At the r²SCAN level, UPtAl (P-62m, No. 189) shows a net magnetic moment μ of 0.8 μ_B/atom. When UPtAl (P-62m) is measured, the saturation moment per atom is 0.46 μB (magnetisation along the easy c axis).
According to r²SCAN+D3(BJ), ZrTiS2Se2 (P2/m, No. 10) has a unit cell dimension a of 5.954 Å, a b-axis length of 3.595 Å, a lattice constant c of 6.240 Å, a mass per unit volume of 4.489 g cm⁻³, a mean nearest-neighbour distance of 2.507 Å and a β angle of the conventional unit cell of 90.62 deg.
According to optPBE-vdW, a (100) film of K2PdS2 (about 9 Å thick, with Rb for the outermost K) has an electronic DOS in a window of about ±0.2 eV centered on the Fermi energy of 0.185 states/eV per atom.
According to WC, the Ca4Ga2N (110) surface (I4_1/amd, No. 141) (thickness t = 8.4 Å) has a work function of 1.8 eV.
At the HSE level, the RhCo2 (001) surface (P4/nmm, No. 129) (thickness t = 10.4 Å) shows a calculated band gap of 0.0 eV.
According to DD-RSH-CAM, Y3Sc2InN6 (P-3m1, No. 164) has a calculated largest gap near EF of 1.491 eV and a calculated occupied-unoccupied gap of 1.491 eV.
At the optPBE-vdW level, the (001) surface of NiAu (P4/nmm) (6.9 Å film) (remark: doubtful: it includes the strain energy of another functional's geometry) shows a surface energy σ of 0.9 J/m2.
According to PET-MAD-S 1.6 (machine-learned potential), Mg2Hg2SeTe3 (Pm, No. 6) has a K0 of 39 GPa.